{"formula": "Pd₃Sn₄", "sg": "R-3m", "xc": "r2SCAN", "unit cell dimension a [angstrom]": 4.277, "unit cell dimension c [angstrom]": 28.10, "calculated density [g/cm³]": 8.885, "⟨d_NN⟩ [angstrom]": 2.719, "minimum atomic pair distance r_min [angstrom]": 2.678}
{"formula": "Zr₅ZnSb₃", "sg": "P6₃/mcm", "case": "Cd_Zn, 1 in 4", "xc": "r2SCAN", "unit cell dimension a [angstrom]": 8.661, "unit cell dimension c [angstrom]": 5.872, "average bond length at the dopant site (8 nearest neighbors) [angstrom]": 2.869, "change in average atomic volume [%]": 0.910}
{"formula": "modified-fluorite RuO₂", "case": "Se_O, 1 in 32", "xc": "r2SCAN", "unit cell dimension a [angstrom]": 4.883, "average bond length at the dopant site (3 nearest neighbors) [angstrom]": 2.162, "change in average atomic volume [%]": 2.796}
{"formula": "Sr₂Pd₄P₃Sb", "sg": "P-4m2", "case": "Pb_Sb, 1 in 4", "xc": "r2SCAN", "unit cell dimension a [angstrom]": 4.339, "unit cell dimension c [angstrom]": 10.33, "average bond length at the dopant site (4 nearest neighbors) [angstrom]": 2.717, "change in average atomic volume [%]": 0.376}
{"formula": "Co₃In₇", "sg": "Im-3m", "xc": "r2SCAN", "unit cell dimension a [angstrom]": 9.267}
{"formula": "CsHg₂GaTe₄", "sg": "I222", "case": "P_Te, 1 in 16", "xc": "r2SCAN", "unit cell dimension a [angstrom]": 7.163, "unit-cell parameter b [angstrom]": 9.083, "unit cell dimension c [angstrom]": 9.774, "average bond length at the dopant site (2 nearest neighbors) [angstrom]": 2.390, "change in average atomic volume [%]": -0.931}
{"formula": "Co₉B₂Si₄", "sg": "I-42m", "xc": "r2SCAN", "unit cell dimension a [angstrom]": 8.479, "unit cell dimension c [angstrom]": 4.150}
{"formula": "Bi₂Se₂Te", "sg": "R3m", "measured": "Bi2Se2Te (skippenite, R-3m): density 7.94 g/cm³ (calculated from X-ray cell)", "xc": "HSE06+D3", "unit cell dimension a [angstrom]": 4.210, "unit cell dimension c [angstrom]": 30.04, "calculated density [g/cm³]": 7.602, "⟨d_NN⟩ [angstrom]": 2.960, "mean interlayer distance [angstrom]": 10.01}
{"formula": "Ni₇Sn", "sg": "P-6m2", "xc": "r2SCAN", "unit cell dimension a [angstrom]": 5.092, "unit cell dimension c [angstrom]": 4.144}
{"formula": "Nb₂Mo₂AlC₃", "sg": "P6₃/mmc", "case": "P_C (next to 3 Mo and 3 Nb), 16.7% P", "xc": "r2SCAN", "unit cell dimension a [angstrom]": 3.106, "unit cell dimension c [angstrom]": 24.80, "average bond length at the dopant site (6 nearest neighbors) [angstrom]": 2.577, "change in average atomic volume [%]": 3.825}
{"formula": "BaCrS₂", "sg": "P4/nmm", "case": "Al_Cr, 1 in 8", "xc": "r2SCAN", "unit cell dimension a [angstrom]": 4.620, "unit cell dimension c [angstrom]": 9.133, "average bond length at the dopant site (5 nearest neighbors) [angstrom]": 2.352, "change in average atomic volume [%]": 0.388}
{"formula": "ZrCuSi₂", "sg": "P4/nmm", "xc": "PBEsol", "unit cell dimension a [angstrom]": 3.675, "unit cell dimension c [angstrom]": 8.977}
{"formula": "corundum-type V2O3", "sg": "R-3c", "case": "H substituting for O, 8.33% H", "xc": "r2SCAN", "unit cell dimension a [angstrom]": 5.003, "unit cell dimension c [angstrom]": 13.93, "average bond length at the dopant site (4 nearest neighbors) [angstrom]": 2.052, "change in average atomic volume [%]": 0.370}
{"formula": "ordered In₀.₇₅Ga₀.₂₅N", "sg": "P3m1", "xc": "r2SCAN", "unit cell dimension a [angstrom]": 3.459, "unit cell dimension c [angstrom]": 11.26}
{"formula": "MoNi₅", "sg": "Cmmm", "case": "Pt_Ni (site 3 of 3), 1 in 30", "xc": "r2SCAN", "unit cell dimension a [angstrom]": 3.575, "unit-cell parameter b [angstrom]": 10.62, "unit cell dimension c [angstrom]": 3.589, "average bond length at the dopant site (12 nearest neighbors) [angstrom]": 2.570, "change in average atomic volume [%]": 1.371}
{"formula": "MgZrPtPd", "sg": "F-43m", "case": "In substituting for Mg, 1 in 8", "xc": "r2SCAN", "unit cell dimension a [angstrom]": 6.522, "average bond length at the dopant site (8 nearest neighbors) [angstrom]": 2.868, "change in average atomic volume [%]": 0.495}
{"formula": "CsBC₄N₄", "sg": "I4₁/a", "measured": "a = 7.3 Å (X-ray diffraction)", "xc": "r2SCAN", "unit cell dimension a [angstrom]": 7.350, "unit cell dimension c [angstrom]": 15.20}
{"formula": "Bi₃InO₆", "sg": "R-3", "case": "Tl_In (site 2 of 2), 1 in 4", "xc": "r2SCAN", "unit cell dimension a [angstrom]": 10.37, "unit cell dimension c [angstrom]": 10.76, "average bond length at the dopant site (6 nearest neighbors) [angstrom]": 2.273, "change in average atomic volume [%]": 0.863}
{"formula": "Cu₂CdSnSTe₃", "sg": "Cm", "case": "Cl_Te (site 2 of 2), 1 in 12", "xc": "r2SCAN", "unit cell dimension a [angstrom]": 8.469, "unit-cell parameter b [angstrom]": 8.538, "unit cell dimension c [angstrom]": 7.411, "average bond length at the dopant site (4 nearest neighbors) [angstrom]": 2.693, "change in average atomic volume [%]": -0.967}
{"formula": "Cu3Au-type PtNi₃", "case": "Mn_Ni, 1 in 24", "xc": "r2SCAN", "unit cell dimension a [angstrom]": 3.632, "average bond length at the dopant site (12 nearest neighbors) [angstrom]": 2.587, "change in average atomic volume [%]": 0.752}
{"formula": "FeCoPd₂P₂", "sg": "P-4m2", "xc": "r2SCAN", "unit cell dimension a [angstrom]": 3.610, "unit cell dimension c [angstrom]": 5.763}
{"formula": "Si₄C", "sg": "C2", "case": "P_Si (site 4 of 5), 1 in 32", "xc": "r2SCAN", "unit cell dimension a [angstrom]": 10.95, "unit-cell parameter b [angstrom]": 4.990, "unit cell dimension c [angstrom]": 7.824, "average bond length at the dopant site (2 nearest neighbors) [angstrom]": 1.926, "change in average atomic volume [%]": -0.550}
{"formula": "PbSn₂S₃", "sg": "P-3m1", "xc": "PBEsol", "unit cell dimension a [angstrom]": 4.091, "unit cell dimension c [angstrom]": 10.03, "calculated density [g/cm³]": 6.176, "⟨d_NN⟩ [angstrom]": 2.881, "minimum atomic pair distance r_min [angstrom]": 2.869}
{"formula": "Na2BaMgP2O8", "sg": "P-3", "measured": "a = 5.304, c = 6.992 Å (diffraction)", "xc": "HSE06", "unit cell dimension a [angstrom]": 5.306, "unit cell dimension c [angstrom]": 7.004}
{"formula": "MgPb₃S₂Se₂", "sg": "R3m", "xc": "PBEsol", "unit cell dimension a [angstrom]": 4.116, "unit cell dimension c [angstrom]": 40.88, "calculated density [g/cm³]": 7.209, "⟨d_NN⟩ [angstrom]": 2.878, "minimum atomic pair distance r_min [angstrom]": 2.703}
{"formula": "SrRhBi", "sg": "P21/m", "xc": "r2SCAN", "unit cell dimension a [angstrom]": 5.733, "unit-cell parameter b [angstrom]": 4.589, "unit cell dimension c [angstrom]": 7.125, "calculated density [g/cm³]": 7.339, "⟨d_NN⟩ [angstrom]": 2.794, "β (conventional cell) [deg]": 105.3}
{"formula": "Ta₅Mo", "sg": "C2/m", "case": "Sc_Ta (site 3 of 3), 1 in 20", "xc": "r2SCAN", "unit cell dimension a [angstrom]": 4.639, "unit-cell parameter b [angstrom]": 14.04, "unit cell dimension c [angstrom]": 3.269, "average bond length at the dopant site (14 nearest neighbors) [angstrom]": 3.063, "change in average atomic volume [%]": 0.766}
{"formula": "Zr3TaWC5", "sg": "R3m", "xc": "r2SCAN", "unit cell dimension a [angstrom]": 3.244, "unit cell dimension c [angstrom]": 39.61}
{"formula": "cubic RbNiF₃", "sg": "Pm-3m", "measured": "a = 4.07 Å (3C perovskite, X-ray diffraction)", "xc": "PBEsol", "unit cell dimension a [angstrom]": 4.037}
{"formula": "LaYPdCu", "sg": "F-43m", "case": "Li substituting for Cu, 1 in 8", "xc": "r2SCAN", "unit cell dimension a [angstrom]": 7.178, "average bond length at the dopant site (8 nearest neighbors) [angstrom]": 3.182, "change in average atomic volume [%]": 0.806}
{"formula": "Pb₅Sn₂Se₇", "sg": "P-1", "xc": "PBEsol", "unit cell dimension a [angstrom]": 6.053, "unit-cell parameter b [angstrom]": 7.407, "unit cell dimension c [angstrom]": 9.575}
{"formula": "Mg₆Si₂N", "sg": "Fm-3m", "case": "Co_Mg, 1 in 48", "xc": "r2SCAN", "unit cell dimension a [angstrom]": 8.453, "average nearest-neighbor distance at the doped site [angstrom]": 2.107, "change in average atomic volume [%]": -0.303}